Crystal & Space group & Case & Theory & Remark & Result & experiment \\
\hline
ZnCo$_{2}$MnO$_{4}$ & Pmc2$_{1}$ & - & r²SCAN+U & - & V/N 12.2 Å3/atom & - \\
Li$_{2}$CoSn$_{5}$ & I$\bar{4}$2d & double counting: fixed, bands: pbesol, kelvin: 600 & PBEsol+DMFT at 600 K with a fixed double counting & - & minimum of the magnetic-ion character at the VBM and at the CBM (DMFT, 0 if gapless or if the gap is set by a wide band) 0.00 % & - \\
Cd3BeCr8S16 & P63mc & - & r2SCAN meta-GGA & - & V/N 18.7 Å3/atom & - \\
MoSbO5 & Cc & - & r²SCAN+rVV10 & - & formation energy -1.84 eV/atom & - \\
ZrSnSiO6 & Pmna & - & r²SCAN+rVV10 & - & V/N 11.2 Å3/atom & - \\
LaCr3Sn & P21/m & - & r2SCAN meta-GGA & - & calculated density 6.52 g/cm³; formation energy with respect to competing phases 181 meV atom⁻¹; cohesive energy per atom 3.72 eV/atom; DOS(E$_{F}$) 0.54 per eV per atom & - \\
Be$_{2}$PN$_{3}$ & Cmc2$_{1}$ & - & AFQMC on cohesion (against r²SCAN) & - & auxiliary-field quantum Monte Carlo correction to the cohesive energy -0.02 eV/atom & - \\
BaSrIn$_{2}$Se$_{5}$ & I4/mcm & - & r2SCAN meta-GGA & - & formation energy -1.28 eV/atom & - \\
NaOsO3 & Pnma & - & r2SCAN meta-GGA & - & largest site-resolved magnetic moment 1.04 Bohr magnetons; J$_{s}$ 0.00 T; energy advantage of parallel spin alignment over the best alternative arrangement -201 meV per magnetic atom & ordered moment = 1 μB (perovskite, for Os) \\
Cu$_{6}$In & P$\bar{3}$m1 & - & r2SCAN meta-GGA & - & calculated band-gap energy 0.00 eV & - \\
Na$_{2}$Se$_{2}$O$_{7}$ & P$\bar{1}$ & - & derived from DFT (r²SCAN) & - & starting DFT (r2SCAN) gap for G0W0 3.88 eV & - \\
MgTi(BO$_{3}$)$_{2}$ & R$\bar{3}$ & - & r²SCAN+U & - & V/N 9.1 Å3/atom & - \\
Sr$_{2}$CrF$_{6}$ & P4/mbm & - & r²SCAN+U & - & calculated band-gap energy 2.84 eV & - \\
ZnGe(NH$_{3}$)$_{2}$(S$_{4}$)S$_{2}$ & I2$_{1}$2$_{1}$2$_{1}$ & (001) facet & r2SCAN meta-GGA & - & surface energy per unit area 0.19 J/m² & - \\
Te$_{2}$S$_{4}$ & C2/m & light: 520, lifetime: 1, gap: HSE06, bands: semilocal, shift: -0.15 & a photovoltaic cell's simulation (drift-diffusion from r²SCAN+rVV10 and HSE06, with an input set by hand) & with an input set by hand & power conversion efficiency under 520 nm laser illumination 46.7 %; open-circuit voltage (V$_{OC}$) at a laser wavelength of 520 nm 1.36 V; J$_{sc}$/P$_{in}$ (520 nm laser) 413 mA/W; fill factor under 520 nm laser illumination 83 % & - \\
Mg2(BO3)(OH) & Ama2 & - & r²SCAN+rVV10 & - & calculated band-gap energy 4.50 eV & - \\